Compound & Space group & Case & Functional & Remark & Result & experiment \\
\hline
Ti3Se4 & C2/m & at 6 GPa & DFT-PBEsol & - & calculated bandgap 0.00 eV & Ti3Se4 (C2/m) at ambient pressure: band gap 0 eV (metallic, no gap) \\
TiCr5Ga2 & P-4m2 & - & DFT-r2SCAN & - & atomic volume 12.4 Å^3/atom & - \\
tetragonal HfTiSi2O8 & I-4m2 & - & vdW-DF2 & - & calculated direct gap E_g,dir 2.390 eV & - \\
rhombohedral NaLi2Rh3O6 & R-3 & - & DFT-PBEsol & without LO-TO splitting & highest-frequency Γ mode without LO–TO splitting 553 cm^-1 & - \\